First-principles data

According to Stillinger-Weber (force field), orthorhombic Hg₃Cd₂SeTe₄ [Imm2, No. 44] has a minimum optical phonon frequency ω_min at the Γ point (imaginary modes negative) of 35.92 cm-1.

According to DFT-PBEsol, Cd4TeSe3 [P-43m] has an average volume per atom of 29.7 Å3/atom.

At the PW91 level, a neutral As-on-Sb antisite (next to 4 Ga) in Ga2AlAsSb2 [Imm2] (30-atom cell) shows a calculated maximum bandgap in the neighbourhood of the Fermi energy of 0.273 eV and a calculated HOMO-LUMO gap of 0.273 eV.

According to DFT-PBEsol, C substituting for N (next to 1 Ge and 2 Si) in GeSi5N8 [I-4] (1 in 16) has a total magnetization of the cell of 0.999 Bohr magnetons and a maximum spin magnetic moment on a single atom of 0.347 Bohr magnetons.

At the DFT (r2SCAN) level, a (010) slab of orthorhombic Li₂CuO₂ (dilithium cuprate) [Immm, No. 71] (7.4 Å film) (remark: doubtful: it includes the strain energy of another functional's geometry) shows an E_surf of 0.71 J m-2.

At the rigid-ion Morse (force field) level, monoclinic SnZn₂GeO₆ [C2/m, No. 12] shows a transverse sound velocity v_t of the polycrystalline aggregate of 3.617 km s⁻¹ and an elastic Debye temperature θ_D of 531.9 K.

At the optB88-vdW level, a Sn_In[0] center (next to 10 In and 2 Sn) in rhombohedral SnIn₅ [R32, No. 155] (under +2% of biaxial strain in the (0001) plane, 24-atom cell, Sn-rich) (remark: doubtful: it includes the strain energy of another functional's geometry) shows a formation energy E_f of 0.12 eV.

At the MACE-MPA-0+D3(BJ) (machine-learned potential) level, an isolated sheet of monoclinic Sb₂SSeTe [P2₁/m, No. 11] (1 layer) shows a cleavage energy of 0.38 J m-2.

At the DFT-PBE level, monoclinic YNbO₄ (yttrium orthoniobate) [P2/c, No. 13] (remark: doubtful: it includes the strain energy of another functional's geometry) shows a ΔH_f of -3.19 eV atom⁻¹.

According to HSE06@PBE, a (112̄0) slab of CuPt-ordered AlGaAs₂ (10.1 Å film) has an electron affinity of 4.14 eV.

According to DFT (r2SCAN), a Sb_Si center in willemite-II trisilicon tetranitride (1 in 12) has a maximum spin magnetic moment on a single atom of 0.193 Bohr magnetons.

At the PBE+D3(BJ) level, a V_Se[0] center in hexagonal WSe₂ (tungsten(IV) selenide) [P6₃/mmc, No. 194] (under -4.5% of biaxial strain in the (0001) plane, 24-atom cell) shows a mean outward NN displacement Δr around the defect of -0.070 Å and a largest displacement magnitude among host-lattice atoms of 0.092 Å.

At the SevenNet-0 (machine-learned potential) level, a (010) slab of orthorhombic AlPd₂ [Pnma, No. 62] (6.2 Å film) shows an E_surf of 1.43 J m-2.

According to DFT-PBEsol, a (112̄0) slab of hexagonal BiIn₂ [P6̄m2, No. 187] (10.9 Å film) has a work function Φ of 4.08 eV.

At the DFT (LDA) level, HfTiSn2S8 [C2/m] shows an average volume per atom of 21.5 Å3/atom.

At the DFT-PBE level, a (001) slab of NaCl-type chromium(II) telluride (11.4 Å film) shows a net magnetization of 2.00 μ_B/atom.

According to DFT-PBEsol, Sn2GeSiO8 [Imm2] has a cell length a of 6.437 Å, a cell parameter along the b axis of 6.470 Å and a lattice constant c of 5.999 Å.

At the DFT-PBE level, a (001) slab of orthorhombic VZr₃O₈ [Immm, No. 71] (10.2 Å film) shows an E_surf of 0.53 J m-2.

According to GLLB-SC, an isolated sheet of Mo₂Se₃Te has a harmonic mean of the directional hole effective masses of 0.641 m₀.

At the SCAN level, γ-CuTi [P4/nmm, No. 129] shows a calculated band gap of 0.00 eV.

According to DFT (r2SCAN), a (100) slab of monoclinic NiPtGeSi [P2₁, No. 4] (4.9 Å film) has a work function Φ of 4.76 eV.

According to DFT (r2SCAN), Nb2W2Mo [I4/mmm] has a density of states within about 0.4 eV of the Fermi energy of 0.510 states/eV per atom.

According to SevenNet-l3i5 (machine-learned potential), a (010) slab of orthorhombic NiCoGeSi [Pmc2₁, No. 26] (11.5 Å film) has an E_surf of 1.76 J m-2.

According to hybrid DFT (HSE06), trigonal In₃PAs₂ [P3m1, No. 156] has a calculated lowest direct band-gap energy E_dir of 0.716 eV. When In3PAs2 (alloy, F-43m) is measured, the band gap is 0.7 eV (0 K, transmission edge and photoluminescence).